Formula  Space group  System  experimental value  Method  Result
Cs<sub>2</sub>SnHgBr<sub>6</sub>  No. 148  +2.4% (0001) biaxial strain  -  DFT-HSE06  calculated E<sub>g</sub> (direct) 1.771 eV; E(ε) − E(0) 4.186 meV/atom; average of the two in-plane principal stresses (tension taken as positive) 0.744 GPa
ordered In<sub>0.2</sub>Ga<sub>0.8</sub>N  No. 119  -  In0.2Ga0.8N (alloy, P63mc): band gap 2.4 eV (film, 298 K, n-type, corrected for Fermi energy using interpolated electron mass, resonant Raman scattering)  DFT-r2SCAN  calculated E<sub>g</sub> (direct) 1.372 eV
SrCaS2O8  R-3  -  -  DFT-r2SCAN  calculated E<sub>g</sub> (direct) 6.967 eV
Na<sub>2</sub>CuBi  No. 63  -  -  DFT-HSE06  calculated E<sub>g</sub> (direct) 1.037 eV; directionally averaged hole effective mass (harmonic mean) 0.373 m_0
RbMgAuSe<sub>2</sub>  No. 13  lattice parameters set to KMgAuSe<sub>2</sub> values  -  DFT-HSE06  calculated E<sub>g</sub> (direct) 3.230 eV
PbTiF<sub>6</sub>  No. 225  uniaxially strained by -1.5% along [001]  -  DFT-HSE06  calculated E<sub>g</sub> (direct) 5.324 eV
MgGa<sub>4</sub>As<sub>4</sub>Se  No. 160  -  -  DFT-HSE06  calculated E<sub>g</sub> (direct) 1.091 eV
Ba<sub>2</sub>Sr<sub>2</sub>P<sub>2</sub>O  No. 139  -  -  evGW0@r2SCAN  calculated E<sub>g</sub> (direct) 1.436 eV
ordered GaAs<sub>0.8</sub>Sb<sub>0.2</sub>  No. 119  -  -  DFT-HSE06  calculated E<sub>g</sub> (direct) 0.919 eV; directionally averaged hole effective mass (harmonic mean) 0.122 m_0
Ca<sub>3</sub>Sc<sub>2</sub>O<sub>6</sub>  No. 139  -  -  DD-RSH-CAM  calculated E<sub>g</sub> (direct) 5.996 eV
YO<sub>2</sub>  No. 12  lattice parameters set to LaO<sub>2</sub> values  -  CAM-B3LYP  calculated E<sub>g</sub> (direct) 8.815 eV
BCl<sub>3</sub>  No. 176  P = 1 GPa  -  HSE06+D3  calculated E<sub>g</sub> (direct) 6.400 eV
KInSTe  Cc  on the lattice of AgInSTe  -  sX-LDA  calculated E<sub>g</sub> (direct) 1.805 eV
InB<sub>3</sub>N<sub>4</sub>  No. 215  -  -  DFT-HSE06  calculated E<sub>g</sub> (direct) 4.639 eV
wurtzite CdSe  P63mc  -  band gap 1.8 eV (hexagonal)  DD-RSH-CAM  calculated E<sub>g</sub> (direct) 1.709 eV
KInCl<sub>3</sub>  No. 146  +1% (0001) biaxial strain  -  evGW0@r2SCAN  calculated E<sub>g</sub> (direct) 4.971 eV
Al<sub>4</sub>CO<sub>4</sub>  No. 36  -  -  DFT-HSE06  calculated E<sub>g</sub> (direct) 5.297 eV
LuBrI<sub>2</sub>  No. 11  ε<sub>biax</sub> = +1.5% in the (010) plane, all other strains zero  -  PBEsol+D3  calculated E<sub>g</sub> (direct) 2.482 eV
RaSrBr<sub>4</sub>  No. 166  -  -  DFT-HSE06  calculated E<sub>g</sub> (direct) 5.571 eV
In2Al2As3Sb  R3m  -  -  HISS  calculated E<sub>g</sub> (direct) 0.674 eV; directionally averaged hole effective mass (harmonic mean) 0.193 m_0
NaAlSe<sub>2</sub>  No. 122  -  -  evGW@r2SCAN  calculated E<sub>g</sub> (direct) 4.864 eV
ordered Cs<sub>0.5</sub>Li<sub>0.5</sub>I  No. 129  uniaxially strained by +1.5% along [001]  -  GW (G₀W₀@r2SCAN)  calculated E<sub>g</sub> (direct) 6.059 eV
Cu<sub>2</sub>InGaTe<sub>4</sub>  No. 82  -  Cu2InGaTe4 (alloy, I-42d): band gap 1.27 eV (film, optical absorption)  r2SCAN+D3(BJ)  calculated E<sub>g</sub> (direct) 1.219 eV
KBiF6 (potassium hexafluorobismuthate)  P312  -  -  HISS  calculated E<sub>g</sub> (direct) 7.152 eV